Computed values

TaSbRh6 (P4/mmm, No. 123), -3.6% axial strain in the [110] direction by PBEsol -> average volume per atom 14.3 A^3/atom
CuSiO3 (Pmma), -0.8% biaxial strain in the (001) plane by rev-vdW-DF2 (remark: not the ground state) -> average volume per atom 11.5 A^3/atom [experimental value: unstrained CuSiO3 (R-3): volume 15.50 Å³/atom (diffraction)]
CsKLaBiTe4 (P2/m, No. 10) by PBEsol -> average volume per atom 39.3 A^3/atom
CeCu2P2 (I4/mmm, No. 139) by PBEsol -> average volume per atom 15.5 A^3/atom
Sc4CSeS2 (Cmmm, No. 65) by r2SCAN -> average volume per atom 17.1 A^3/atom
WRu8 (I4/mmm, No. 139) by MACE-MPA-0 (machine-learned potential) -> average volume per atom 14.3 A^3/atom
Kr (Im-3m, No. 229) by LDA -> average volume per atom 38.6 A^3/atom
Zr2V2B3 (C2/m, No. 12) by MACE-MPA-0 (machine-learned potential) -> average volume per atom 13.8 A^3/atom
Pb2MgSe3 (Immm, No. 71), (001) in-plane biaxial strain of +2% by MACE-MPA-0 (machine-learned potential) -> average volume per atom 27.8 A^3/atom
Be12Ta (I4/mmm) by PBEsol -> average volume per atom 8.5 A^3/atom
Pb4Zn2Se5Te (P-3m1) by r2SCAN+SOC -> average volume per atom 26.4 A^3/atom
HfInSe2 (R-3m) by PET-OMat-S (machine-learned potential) -> average volume per atom 28.0 A^3/atom
Co4PtNi (P-6m2, No. 187) by r2SCAN+rVV10 -> average volume per atom 11.6 A^3/atom
Al2GaP2As (I4mm, No. 107) by r2SCAN -> average volume per atom 17.0 A^3/atom
Si2CN4 (Aea2, No. 41), -1% axial strain in the [010] direction by r2SCAN -> average volume per atom 13.2 A^3/atom
Mo15Sn2Se19 (R-3c, No. 167) by r2SCAN+rVV10 -> average volume per atom 21.8 A^3/atom